Simulation summary

| crystal | symmetry | case | theory | cell volume per atom [Å³ per atom] | measured |
|---|---|---|---|---|---|
| hexagonal-diamond Ge | - | - | rVV10 | 25 | Ge (Fd-3m): volume 22.64 Å³/atom (298 K, diffraction) |
| Sc₂Pt₈GaSb | R3m | at 6 GPa | PET-OMAD-S (machine-learned potential) | 17 | - |
| SrCeO₃ | P3m1 | -3% biaxial strain in the (0001) plane | PBE+U | 15 | - |
| Ti₂N₂O | Cmc2₁ | +1% uniaxial strain along [100] | GGA-PBEsol | 16 | - |
| ordered Sn₀.₅Ge₀.₅ | I4̄m2 | - | PET-OMAD-S (machine-learned potential) | 23 | - |
| CaZnTi2O6 | P4/mmm | - | rigid-ion Morse (force field) | 11 | - |
| Zr₄WSi₅ | R3̄m | at 2 GPa | MACE-MPA-0 (machine-learned potential) | 18 | - |
| ordered MgSn₀.₅Si₀.₅N₂ | I4̄ | - | GGA-PBE | 12 | - |
| BN | F4̄3m | - | PET-OMAD-S+D3(BJ) (machine-learned potential) | 6 | volume 5.91 Å³/atom (diffraction) |
| GaAlBi2 | R3m | - | PBE+rVV10L | 33 | - |
| ordered In₀.₅Ga₀.₅N | P3m1 | at 6 GPa | revTPSS | 13 | - |
| Pb₃SSeTe | Cm | - | GGA-PBE | 32 | - |
| ordered Si₀.₅Ge₀.₅ | R3̄m | +1.5% biaxial strain in the (0001) plane | GGA-PBEsol | 22 | - |
| SrHfZn₆Ge₃ | P6̄ | - | BLYP | 19 | - |
| InAlPAs | P3m1 | +1.5% uniaxial strain along [11-20] | PET-MAD-S 1.6 (machine-learned potential) | 24 | - |
| InSe | I4/mcm | - | GGA-PBE | 29 | - |
| CdZnSe2 | R3m | - | LDA | 24 | - |
| ordered Cs₀.₅K₀.₅ | Pm3̄m | - | GGA-PBEsol | 88 | - |
| rock-salt AgF | Fm-3m | +2.25% biaxial strain in the (001) plane | PET-MAD-S 1.6 (machine-learned potential) | 15 | unstrained AgF (Fm-3m): volume 14.89 Å³/atom (diffraction) |
| TaMoS₂Se₂ | P3m1 | -3% biaxial strain in the (0001) plane | PBE+D3(BJ) | 18 | - |
| RhIrAl2 | Fm-3m | - | GGA-PBEsol | 13 | - |
| Re₂CoSi | F4̄3m | - | RPBE | 14 | - |
| GeZrO₄ | P4̄m2 | - | MACE-MPA-0 (machine-learned potential) | 11 | GeZrO4 (I41/a): volume 10.41 Å³/atom (diffraction) |
| PtZnSeTe | P4/mmm | +2.4% uniaxial strain along [110] | GGA-PBEsol | 20 | - |